Calculated properties

r2SCAN+U run on Ti2WO6 in P-1 finished: E_form = -2.81 eV per atom
r2SCAN+rVV10 run on AlTiS3 in Cm (remark: the magnetic order is undecided) finished: maximum local magnetic moment = 0.76 μ_B, spontaneous magnetization = 0.03 T, magnitude of the spin polarisation of the Fermi-level density of states = 21 %, energy of the lowest non-ferromagnetic order relative to the ferromagnetic state = 0.0 meV per magnetic atom
r2SCAN meta-GGA run on Y2Si5 in P-62m finished: atomic volume = 19.5 Å³ per atom
r2SCAN meta-GGA run on BaMnTaN3 in Cc finished: E_form = -1.10 eV per atom
r2SCAN+rVV10 run on RhOSe in P21/c finished: net spin moment = 0.00 μB/atom
r2SCAN+rVV10 run on SbBSeS3 in P-1 finished: calculated direct band gap = 1.06 eV
r2SCAN+rVV10 run on BiCuVO6 in P-1 finished: crystallographic density D_x = 5.77 g/cm^3, cohesive energy = 4.63 eV per atom
r2SCAN meta-GGA run on (11-22)-oriented LaHg2 surface in P6/mmm finished: surface energy σ = 0.76 J/m²
r2SCAN+rVV10 run on NiAs-type VTe in P63/mmc, (10-12) surface finished: ionization potential (IP) = 4.24 eV
r2SCAN+rVV10 run on Zn2In2S5 in Cm, spin-paired calculation finished: E_form = -0.85 eV per atom
r2SCAN+rVV10 run on Fe4CoPd3Al8 in I4/mmm finished: maximum local magnetic moment = 2.39 μ_B, spontaneous magnetization = 0.14 T, magnitude of the spin polarisation of the Fermi-level density of states = 7 %
r2SCAN meta-GGA run on Ag3InGeO5 in P-1 finished: E_form = -1.03 eV per atom
r2SCAN meta-GGA run on MnSi in P4/mmm finished: net spin moment = 0.00 μB/atom [measured: MnSi (cubic B20, P213): saturation moment per atom = 0.2 μB (single crystal, SQUID magnetometry)]
r2SCAN+U run on LiFe2O2(BO3) in Pbam finished: maximum local magnetic moment = 3.95 μ_B, spontaneous magnetization = 0.00 T, energy of the lowest non-ferromagnetic order relative to the ferromagnetic state = -107 meV per magnetic atom
r2SCAN+rVV10 run on Ag2CoGe2Te5 in Pca21 finished: atomic volume = 24.6 Å³ per atom
r2SCAN meta-GGA run on TaWO4 in I41md finished: calculated E_gap = 0.00 eV